Calculated properties

## ordered PbS<sub>0.75</sub>Se<sub>0.25</sub> [R-3m], biaxially strained by -1% in the (0001) plane
PBEsol results
lattice parameter a: 4.163 angstrom
c-axis length: 41.64 angstrom
density ρ: 8.003 g cm⁻³
average nearest-neighbor distance: 2.954 angstrom
minimum first-shell distance around Se: 3.023 angstrom
longest Se bond length in the first coordination shell: 3.023 angstrom

## antifluorite K<sub>2</sub>Te, under 4 GPa
GW (G₀W₀@LDA) results
calculated E<sub>g</sub> (direct): 4.143 eV

## HgMg<sub>5</sub>Te<sub>6</sub> [Cm]
PBEsol results
calculated bandgap: 1.57 eV

## InBN<sub>2</sub> [P-6m2]
TPSS results
remark: doubtful: it includes the strain energy of another functional's geometry
E<sub>form</sub>: 1.26 eV/atom

## ZrAlB<sub>4</sub> [Pmmm], biaxially strained by +2% in the (001) plane
PET-MAD-S 1.6 (machine-learned potential) results
total energy per atom referenced to zero strain: 9.005 meV/atom
average in-plane normal stress (+ tensile, − compressive): 7.377 GPa

## NbWS2Se2, sheet, -1% uniaxial strain along a shortest lattice vector
PBEsol results
DOS within ~0.2 eV of E<sub>F</sub>: 0.546 states/eV per atom
total energy per atom referenced to zero strain: 1.230 meV/atom
σ<sub>2D</sub> (uniaxial, tensile positive): -1.169 N/m

## FeCrSiGe [P2<sub>1</sub>], biaxially strained by +1% in the (100) plane
r2SCAN results
DOS within ~0.2 eV of E<sub>F</sub>: 0.586 states/eV per atom
spin polarization P close to the Fermi level: 20.64 %
maximum local spin moment: 1.972 μ_B

## TiRuO<sub>4</sub> [P-42<sub>1</sub>m]
PBE results
lattice parameter a: 4.665 angstrom
c-axis length: 5.879 angstrom
density ρ: 5.528 g cm⁻³
average nearest-neighbor distance: 1.946 angstrom
minimum first-shell distance around Ti: 1.945 angstrom
longest Ti bond length in the first coordination shell: 2.025 angstrom

## 15R-ZnS [R3m]
PBEsol results
volume: 19.2 Å³ per atom
lab value: volume 19.85 Å³/atom (15-layer polytype, diffraction)

## InGa<sub>5</sub>N<sub>6</sub> [P3m1]
PBEsol results
E<sub>form</sub>: -0.47 eV/atom

## NaTlO<sub>2</sub> [R-3m]
PBEsol results
volume: 13.5 Å³ per atom

## RuVO4 [Cmmm]
PW91 results
DOS within ~0.2 eV of E<sub>F</sub>: 0.579 states/eV per atom

## LaBiAl2O6 [I-42m]
LDA results
remark: doubtful: it includes the strain energy of another functional's geometry
E<sub>form</sub>: -2.96 eV/atom

## ordered Sc<sub>0.5</sub>Ga<sub>0.5</sub>N [R-3m]
PBE results
bulk modulus: 201 GPa

## ordered Si<sub>1.5</sub>Ge<sub>0.5</sub>C [Imm2], under uniaxial strain of +1.6% in the [100] direction
PBEsol results
DOS within ~0.2 eV of E<sub>F</sub>: 0.129 states/eV per atom
uniaxial normal stress (compression negative): 3.289 GPa

## Na<sub>3</sub>Cr<sub>6</sub>Ag<sub>2</sub>O<sub>12</sub> [P-1]
PBE+U results
E<sub>form</sub>: -1.97 eV/atom

## PbZnSiS4 [R3m], -0.5% biaxial strain in the (0001) plane
PBE+D3(BJ) results
DOS within ~0.2 eV of E<sub>F</sub>: 0.248 states/eV per atom
total energy per atom referenced to zero strain: 0.473 meV/atom
average in-plane normal stress (+ tensile, − compressive): -0.602 GPa

## ordered Hf<sub>0.5</sub>Zr<sub>0.25</sub>Ti<sub>0.25</sub>N [Cm], biaxially strained by -1.6% in the (001) plane
PBE results
DOS within ~0.2 eV of E<sub>F</sub>: 0.361 states/eV per atom
total energy per atom referenced to zero strain: 10.49 meV/atom
average in-plane normal stress (+ tensile, − compressive): -9.011 GPa

## HfTa2Nb2C5 [Cm], +0.8% biaxial strain in the (001) plane
PBEsol results
longest Nb bond length in the first coordination shell: 2.272 angstrom
lattice strain perpendicular to the (001) planes: -0.399 %

## ordered NiGe<sub>0.25</sub>Si<sub>0.75</sub> [R3], biaxially strained by +0.5% in the (0001) plane
PET-OMat-S (machine-learned potential) results
volume: 11.9 Å³ per atom

## NiFe [C2/m], +1.5% biaxial strain in the (100) plane
r2SCAN results
calculated bandgap: 0.00 eV

## CuPt-ordered In<sub>0.5</sub>Ga<sub>0.5</sub>Sb
LDA results
softest optical mode frequency at q = 0 (negative if unstable): 34.98 cm⁻¹

## rock-salt ZrN
LDA results
bulk modulus: 284 GPa
lab value: bulk modulus 248 GPa

## CdAlS2Cl [P2/m], at 3 GPa
LDA results
electron band mass: 0.26 mₑ

## WMoS2Se2 [P-6m2]
PET-OMAD-S+D3(BJ) (machine-learned potential) results
C<sub>44</sub>: 28.10 GPa

## Ce<sub>3</sub>HfO<sub>8</sub> [P4/mmm]
PBE results
remark: doubtful
electron band mass: 7.38 mₑ

## MgAgAs-type ScAuSn, +3% strain along the [001] axis, no transverse cell relaxation
RPBE results
total energy per atom referenced to zero strain: 7.208 meV/atom
uniaxial normal stress (compression negative): 3.317 GPa

## HfZrNbN<sub>3</sub> [I4mm]
r2SCAN results
remark: doubtful: the average over energy may be far from the value at the Fermi level itself, and can even change the other way
DOS within ~0.2 eV of E<sub>F</sub>: 0.311 states/eV per atom

## LiDy<sub>4</sub>MnCd<sub>2</sub> [R-3m]
PBEsol results
lattice parameter a: 5.166 angstrom
c-axis length: 25.32 angstrom
density ρ: 7.975 g cm⁻³
average nearest-neighbor distance: 3.091 angstrom

## PbSi<sub>5</sub>C<sub>2</sub>Ge<sub>4</sub> [Cm]
GFN1-xTB (tight binding) results
remark: without LO-TO splitting
ω<sub>max</sub>(Γ): 713 cm⁻¹

## TaCo<sub>2</sub>Al [P4/mmm]
SevenNet-l3i5 (machine-learned potential) results
remark: doubtful: it relaxed to a cell whose proportions differ from the given one's by over 8%
C<sub>44</sub>: 79.99 GPa
Poisson's ratio (Hill): 0.390
polycrystalline longitudinal sound velocity: 5.383 km s⁻¹
polycrystalline shear wave velocity: 2.285 km s⁻¹
Debye characteristic temperature from elastic data: 327.0 K

## RuPC [Pmm2]
revTPSS results
remark: doubtful: it includes the strain energy of another functional's geometry
E<sub>form</sub>: 0.55 eV/atom